Calculated properties

Calculations on BaCa2S3 (Immm) with HSEsol yield a volume of 25.7 Å^3/atom. With DFT (r2SCAN), we obtain for MgHg₅Se₄Te₂ (P3m1) (under biaxial strain of -1% in the (0001) plane) a volume of 30.7 Å^3/atom. Calculations on TaNbSn (I4mm) with DFT-PBEsol yield a volume of 18.7 Å^3/atom. With DFT (r2SCAN), we obtain for Mg₂CdZnSe₄ (P-4m2) a volume of 26.0 Å^3/atom. Calculations on Al₄P₂AsSb (R3m) (at 8 GPa) with DFT (LDA) yield a volume of 20.6 Å^3/atom. Calculations on yavapaiite-type BaGeP₂O₈ (C2/m) with HISS+SOC yield a volume of 13.0 Å^3/atom. Experimentally, it has a volume of 12.95 Å³/atom (293 K, diffraction). Calculations on Mo₃Al₂ (P4/mbm) with r2SCAN+rVV10 yield a volume of 15.1 Å^3/atom. Calculations on YLuInF7 (Amm2) with SevenNet-0 (machine-learned potential) yield a volume of 17.3 Å^3/atom.